DFT results

1. Li-Al compound Li3Al2 [No. 166]: r2SCAN mean atomic volume 16.2 Å³ per atom
2. erbium chloride ErCl3 [No. 12]: revTPSS (remark: it relaxed far from the starting structure) mean atomic volume 37.8 Å³ per atom
3. alpha-Ca: r²SCAN0 mean atomic volume 44.4 Å³ per atom [observed: volume = 43.93 Å³/atom (298 K, diffraction)]
4. rock salt LaSe: r2SCAN mean atomic volume 28.4 Å³ per atom [observed: volume = 27.82 Å³/atom (diffraction)]
5. full-Heusler Ru2TiSi: vdW-DF-cx mean atomic volume 13.2 Å³ per atom
6. InSb2Se4Br [No. 12]: optB86b-vdW mean atomic volume 27.6 Å³ per atom [observed: volume = 27.35 Å³/atom (293 K, diffraction)]
7. demicheleite-(Br) (BiSBr): B3LYP (remark: it relaxed far from the starting structure) mean atomic volume 37.3 Å³ per atom [observed: volume = 26.00 Å³/atom (diffraction)]
8. Ca3Ga3TaSi2O14 [P321]: PBE0 mean atomic volume 12.4 Å³ per atom [observed: volume = 12.35 Å³/atom (diffraction)]
9. lanthanum gold antimonide LaAuSb2 [No. 129]: LDA mean atomic volume 24.7 Å³ per atom [observed: volume = 25.66 Å³/atom (diffraction)]
10. UN [Fm-3m]: PBE mean atomic volume 14.4 Å³ per atom [observed: volume = 14.62 Å³/atom (diffraction)]
11. barium tin sulfide BaSn2S5 [No. 56]: r²SCAN+rVV10 mean atomic volume 25.3 Å³ per atom [observed: volume = 25.21 Å³/atom (293 K, diffraction)]
12. cesium gadolinium mercury selenide CsGdHgSe3 [No. 63]: PBEsol mean atomic volume 30.8 Å³ per atom [observed: volume = 30.58 Å³/atom (153 K, diffraction)]
13. double perovskite Ba2NiWO6: revPBE mean atomic volume 13.8 Å³ per atom [observed: volume = 13.11 Å³/atom (diffraction)]
14. Ba2ZnWO6 [Fm-3m]: BEEF-vdW mean atomic volume 13.9 Å³ per atom [observed: volume = 13.37 Å³/atom (diffraction)]
15. ZrI3 [Pmmn]: MACE-MPA-0 (a learned potential that was trained on PBE), at its own relaxed structure and not DFT's (remark: in space group P6_3/mcm) mean atomic volume 44.1 Å³ per atom [observed: ZrI3 (P63/mcm): volume = 37.78 Å³/atom (diffraction)]
16. Magnéli phase W10O29: vdW-DF-cx mean atomic volume 13.9 Å³ per atom [observed: volume = 13.67 Å³/atom (diffraction)]